First-principles data

Calculations on monoclinic Au1 Cr1 Pd3 in C2/c with DFT (PBEsol) (remark: not the ground state) yield a V/N of 14.8 Å3/atom.
With DFT (PBEsol), we obtain for triclinic In2 Mo1 O8 W1 in P1̄ (remark: doubtful) a V/N of 12.1 Å3/atom.
Calculations on LaAl2Si2 in Fmmm with PET-OMat-S (machine-learned potential) yield a V/N of 19.6 Å3/atom.
Experimentally, ScS (Fm-3m) has a volume of 17.23 Å³/atom (diffraction). Calculations on rock-salt scandium monosulfide with PET-OMat-S (machine-learned potential) yield a V/N of 17.8 Å3/atom.
Calculations on orthorhombic In4 La1 Pd2 Y1 in Amm2 with MACE-MPA-0 (machine-learned potential) yield a V/N of 23.3 Å3/atom.
With rVV10, we obtain for monoclinic Hf2 S5 Se2 Ta2 Te1 in Cm a V/N of 23.3 Å3/atom.
Calculations on orthorhombic Sc8 Se1 Te3 in Amm2 with HSE06 hybrid DFT yield a V/N of 21.7 Å3/atom.
Calculations on TiAg5 in P4/mmm with mBEEF yield a V/N of 17.2 Å3/atom.
With vdW-DF2, we obtain for Ag4Au4Sn in Imm2 a V/N of 21.4 Å3/atom.
Measurements on Cs2PbCl6 (Fm-3m) find a volume of 31.39 Å³/atom (diffraction). With r2SCAN meta-GGA, we obtain for trigonal Cs₂PbCl₆ (cesium hexachloroplumbate(IV)) in P3̄m1 a V/N of 32.2 Å3/atom.
With r2SCAN meta-GGA, we obtain for monoclinic C1 Ge3 Si9 Sn1 in Cm a V/N of 19.8 Å3/atom.
With MACE-MPA-0 (machine-learned potential), we obtain for Sr3In4Ga2 in C2/m a V/N of 29.3 Å3/atom.